First-principles data

LDA run on Mn1 O3 Pb1 in P63/mmc, No. 194 finished: cell volume per atom = 11.7 A^3/atom
MACE-MPA-0 (machine-learned potential) run on Al1 Bi1 Pd4 Y4 in P4/m, No. 83, uniaxial strain ε = +1.5% along [100] finished: cell volume per atom = 22.7 A^3/atom
PET-OMat-S (machine-learned potential) run on Si4 Ti3 V1 in Pm, No. 6, 10 GPa finished: cell volume per atom = 13.6 A^3/atom
PBE run on Ir1 Mo3 Pt2 Si3 in P3m1, No. 156 finished: cell volume per atom = 17.0 A^3/atom
PBEsol run on VMo7N8 in P3m1 finished: cell volume per atom = 9.7 A^3/atom
GFN1-xTB (tight binding) run on Co3 Ni5 Si8 in Pm, No. 6, uniaxial strain ε = +1% along [001] finished: cell volume per atom = 13.2 A^3/atom
RPBE run on F4 Mg1 Mn1 in Cmmm, No. 65 finished: cell volume per atom = 12.9 A^3/atom
MACE-MPA-0 (machine-learned potential) run on Mg1 O2 Sn1 in P-6m2, No. 187 finished: cell volume per atom = 15.5 A^3/atom
PBEsol run on Hf1 Ti3 in Imm2, No. 44, uniaxial strain ε = -1.2% along [100] finished: cell volume per atom = 17.9 A^3/atom
PET-OMAD-S (machine-learned potential) run on cubic double perovskite MgSr2TeO6 in Fm-3m, No. 225 finished: cell volume per atom = 12.7 A^3/atom
PBE run on galena (PbS), +0.75% isotropic strain within the (001) plane finished: cell volume per atom = 27.4 A^3/atom [lab value: unstrained PbS (Fm-3m): volume 25.91 Å³/atom (150 K, diffraction)]
PET-OMAD-S (machine-learned potential) run on InGaSb2 in P3m1, at 3 GPa finished: cell volume per atom = 29.7 A^3/atom